Computed values

r2SCAN run on BaCaCoN2 [C2/m, No. 12] (remark: without LO-TO splitting) finished: highest phonon wavenumber at q = 0 (without LO–TO splitting) = 645 1/cm
HSE06 run on MnB2S4O16 [P2_1/c, No. 14] finished: high-frequency dielectric constant = 2.40, optical index n = 1.55, birefringence magnitude = 0.024, below-gap reflectance = 0.046, electronic polarizability = 21.4 Å³ per formula unit
r2SCAN run on orthorhombic CoTe2 [Pnnm] (remark: without LO-TO splitting) finished: highest phonon wavenumber at q = 0 (without LO–TO splitting) = 219 1/cm
PBEsol on HSE06 bands run on α-Ga2O3, positive charge carriers (holes) (remark: The power factor isn't converged with the carriers' mesh of wavevectors) finished: total density-of-states effective mass at 300 K = 6.7 m_e, 300 K effective density of states of the band = 43 ×10¹⁹ per cm³, model-predicted Seebeck coefficient α at a doping level of 1e18 cm⁻³ and T = 300 K = 670 μV K⁻¹, modeled (S²σ)_max at 300 K = 20 μW/(cm K²), high-frequency dielectric constant = 3.90, static dielectric constant = 14.5
HSE06 + spin-orbit coupling run on ordered CdTe0.75S0.25 [Pmm2, No. 25], electrons as charge carriers finished: thermoelectric power (TEP) at 600 K with doping of 1e+18 per cubic centimetre = -310 μV K⁻¹, thermoelectric power (TEP) at 600 K with doping of 1e+19 per cubic centimetre = -137 μV K⁻¹, thermoelectric power (TEP) at 600 K with doping of 1e+20 per cubic centimetre = -43 μV K⁻¹
r2SCAN run on ScSnNbO6 [P4_2nm, No. 102] finished: maximum thickness-shear-mode (TSM) coupling coefficient k² = 0.7 %, maximum effective transverse piezoelectric coefficient e31,f = 0.57 C/m2, highest figure of merit for piezoelectric energy harvesting = 1.4 GPa
r2SCAN run on open-framework Si (Si24) [Cmcm, No. 63], T = 600 K finished: 50% thermal conductivity accumulation frequency = 90 1/cm, 90% thermal conductivity accumulation frequency = 196 1/cm
r2SCAN run on β-NaCaAlF6 finished: largest component of the Pockels tensor = 1.19 pm/V, (n³r)_max = 3.16 pm/V, maximum n³r/ε with ε along the applied field = 0.57 pm/V
r2SCAN run on KSrVO4 [P2_12_12_1, No. 19], T = 300 K finished: lattice thermal conductivity along the a axis = 1.5 W/(m K), κ_lat (b axis) = 1.7 W/(m K), lattice thermal conductivity κl in the c direction = 1.4 W/(m K)
r²SCAN + spin-orbit coupling run on BaSrAuN [Cmcm], electrons (remark: The undoped crystal's own electrons and holes change the coefficient by 10 μV/K or more up to 10¹⁸ per cm³ at 300 K, up to 10²⁰ at 600 K and up to 10²⁰ at 900 K, and the second set's often at heavier doping and lower temperature too. Those values hang on the gap, and on giving electrons and holes the same relaxation time. r2SCAN usually makes a gap too narrow. HSE06 gives these bands a gap of 0.13 eV) finished: thermoelectric power (TEP) at 300 K with doping of 1e+18 per cubic centimetre = -182 μV K⁻¹, thermoelectric power (TEP) at 300 K with doping of 1e+19 per cubic centimetre = -251 μV K⁻¹, thermoelectric power (TEP) at 300 K with doping of 1e+20 per cubic centimetre = -108 μV K⁻¹, thermoelectric power (TEP) at 300 K with doping of 1e+21 per cubic centimetre = -25 μV K⁻¹
r2SCAN run on BaCa2MgSi2O8 [P-3] finished: 1D RMS atomic displacement (Ca, 0 K) = 4.9 pm, 1D RMS atomic displacement (Ca, 300 K) = 8.5 pm, 1D RMS atomic displacement (Ba, 0 K) = 3.7 pm, 1D RMS atomic displacement (Ba, 300 K) = 8.7 pm
r²SCAN+rVV10 run on TaS2 [P6_3/mmc, No. 194] finished: enthalpy of formation = -1.18 eV/atom; vs measured: formation enthalpy -354 kJ/mol (powder, Kubaschewski's thermochemical tables)
r2SCAN run on Na3Ag3W2O6F6 [R-3, No. 148] finished: F_vib(50 K) = 50 meV/atom, F_vib(100 K) = 46 meV/atom, F_vib(200 K) = 29 meV/atom, F_vib(298 K) = 3 meV/atom, F_vib(600 K) = -115 meV/atom, F_vib(1000 K) = -329 meV/atom
r2SCAN run on Sr5Ag2O8 [I4/mmm, No. 139] finished: frequency of the strongest IR mode = 527 1/cm, maximum IR mode intensity = 2904 km/mol, sum of IR intensities = 7475 km/mol, highest polar LO phonon frequency = 600 1/cm
HSE06 + spin-orbit coupling run on BaYAuSe3 [Cmcm], electrons finished: maximum S²σ/τ at 300 K = 5.5 ×10¹⁰ W/(m K² s), maximum S²σ/τ at 600 K = 16 ×10¹⁰ W/(m K² s), maximum S²σ/τ at 900 K = 29 ×10¹⁰ W/(m K² s)
r²SCAN+rVV10 run on GaS [R3m, No. 160], T = 300 K finished: phonon thermal conductivity (κph) = 27 W/(m K), isotopically pure lattice thermal conductivity = 29 W/(m K), lattice thermal conductivity of a polycrystal with 100 nm grains = 12 W/(m K), phonon thermal diffusivity = 16 mm²/s, ρc_v = 1.72 MJ/(m³ K), anharmonic phonon linewidth as a percentage of phonon frequency (weighted by heat capacity) = 0.47; vs measured: GaS (P63/mmc): thermal conductivity 10 W/(m K) (single crystal, in the basal plane, 295 K, steady-state heat flow)
r2SCAN run on TiAl2 [I4_1/amd, No. 141] finished: highest lattice vibrational frequency = 394 1/cm, phonon band centre = 265 1/cm, Debye temperature from the first moment of the phonon density of states = 508 K, largest gap in the vibrational density of states (VDOS) = 0 1/cm, zero-point energy (ZPE) = 49.2 meV/atom, heat capacity per unit mass at constant volume and 298 K = 0.638 J/(g K)
r2SCAN run on Mg2ScTaO6 [R3, No. 146], T = 300 K finished: lattice thermal conductivity along the a axis within a single 100 nm grain = 4.8 W/(m K), single-grain lattice thermal conductivity κl (b axis, 100 nm grain) = 4.8 W/(m K), κL ∥ c (within one 100 nm grain) = 4.7 W/(m K)
r²SCAN+rVV10 run on Cs2Hg3Ge2S8 [P-1, No. 2] finished: RMS atomic displacement (Ge, a axis, 298 K) = 0.116 Å, √⟨u_b²⟩ of Ge at 298 K = 0.134 Å, rms thermal displacement of Ge atoms parallel to c at 298 K = 0.130 Å, RMS atomic displacement (S, a axis, 298 K) = 0.144 Å, √⟨u_b²⟩ of S at 298 K = 0.156 Å, rms thermal displacement of S atoms parallel to c at 298 K = 0.150 Å
HSE06 + spin-orbit coupling run on Al5O3N3 [Pmm2, No. 25], electrons as charge carriers finished: thermoelectric power (TEP) at 600 K with doping of 1e+18 per cubic centimetre = -528 μV K⁻¹, thermoelectric power (TEP) at 600 K with doping of 1e+19 per cubic centimetre = -333 μV K⁻¹, thermoelectric power (TEP) at 600 K with doping of 1e+20 per cubic centimetre = -163 μV K⁻¹, thermoelectric power (TEP) at 600 K with doping of 1e+21 per cubic centimetre = -66 μV K⁻¹
r2SCAN run on SrNbO2N [Ima2, No. 46] (remark: has imaginary modes; without LO-TO splitting) finished: highest phonon wavenumber at q = 0 (without LO–TO splitting) = 942 1/cm
r2SCAN run on Mg3Al2Si3O12 [Ia-3d, No. 230] (remark: without LO-TO splitting) finished: highest phonon wavenumber at q = 0 (without LO–TO splitting) = 1068 1/cm
r²SCAN + spin-orbit coupling run on rock-salt SrO [Fm-3m], holes finished: thermoelectric power (TEP) at 300 K with doping of 1e+18 per cubic centimetre = 719 μV K⁻¹, thermoelectric power (TEP) at 300 K with doping of 1e+19 per cubic centimetre = 522 μV K⁻¹, thermoelectric power (TEP) at 300 K with doping of 1e+20 per cubic centimetre = 333 μV K⁻¹, thermoelectric power (TEP) at 300 K with doping of 1e+21 per cubic centimetre = 180 μV K⁻¹
r2SCAN run on Y3BiO3 [C2/m, No. 12] finished: RMS atomic displacement (O, a axis, 298 K) = 0.088 Å, √⟨u_b²⟩ of O at 298 K = 0.079 Å, rms thermal displacement of O atoms parallel to c at 298 K = 0.102 Å